Simulation summary

the zinc mercury telluride ZnHg₆Te₇ (R3m) was studied in HISS, where its volume equals 33.7 Å³/atom.

the cesium rubidium scandium fluoride Cs₂RbScF₆ (Fm3̄m) was studied in PBEsol, where its volume equals 20.3 Å³/atom.

Within MACE-MPA-0 (machine-learned potential), cubic perovskite CsYbCl₃ (Pm3̄m) is found to have a volume of 32.2 Å³/atom.

In7PSb6 (I-4m2) was studied in r2SCAN+SOC, where its volume equals 33.7 Å³/atom.

Hg6SSe2Te3 (P3m1) was studied in r²SCAN, where its volume equals 31.9 Å³/atom.

Within PET-OMAD-S (machine-learned potential), n = 3 Ruddlesden–Popper Sr₄Ti₃O₁₀ (+0.5% biaxial strain parallel to (001)) is found to have a volume of 12.5 Å³/atom.

Ge₇C (Amm2) (+0.8% biaxial strain parallel to (001)) was studied in SOGGA, where its volume equals 19.8 Å³/atom.

H₄GeNCl₃ (R3) (external pressure of 1 GPa) was studied in HSE06+D3, where its volume equals 16.9 Å³/atom.

ZnAl₂GeN₄ (Pm) was studied in r2SCANh, where its volume equals 10.8 Å³/atom.

the barium magnesium silicide BaMgSi (Pnma) was studied in PBEsol, where its volume equals 26.6 Å³/atom. Measurements on BaMgSi (P4/nmm) find a volume of 27.88 Å³/atom (diffraction).

the lanthanum gallium selenide LaGaSe₂ (Pmn2₁) was studied in PBEsol, where its volume equals 23.9 Å³/atom.

Within r²SCAN, CaZnGa2Al (F222) is found to have a volume of 19.1 Å³/atom.

Within PBEsol, MnPtO4 (I41md) is found to have a volume of 9.9 Å³/atom.

Within rVV10, MgBiSbF12 (P1) (+1.5% biaxial strain in the (001) plane) is found to have a volume of 13.9 Å³/atom.

Pb3GeO8 (R-3) was studied in r²SCAN, where its volume equals 11.7 Å³/atom.

Within r2SCAN+D3(BJ), ScSBr (C2/m) is found to have a volume of 27.9 Å³/atom.

the scandium aluminum nitride ScAlN₂ (Pmmn) was studied in AM05, where its volume equals 9.8 Å³/atom.

In₅Ga₂As₃Sb₄ (R3m) was studied in r²SCAN, where its volume equals 30.6 Å³/atom.

In₃Ga₂P₃Sb₂ (R3m) was studied in PBEsol, where its volume equals 26.6 Å³/atom.

Within B3LYP, the lead gallium aluminum oxide PbGaAlO₄ (P4/nbm) is found to have a volume of 15.4 Å³/atom.

Mg₃Pd₄Zn₂ intermetallic (P3̄m1) was studied in BEEF-vdW, where its volume equals 16.1 Å³/atom.

Pb4CdSTe4 (R-3m) (+1% uniaxial strain along [1-100]) was studied in r2SCAN+rVV10, where its volume equals 31.2 Å³/atom.

Nb2MoRu4Ag (P4/mmm) was studied in BEEF-vdW, where its volume equals 15.7 Å³/atom.

the potassium lithium thallium antimonide KLiTlSb (R3m) was studied in WC, where its volume equals 31.4 Å³/atom.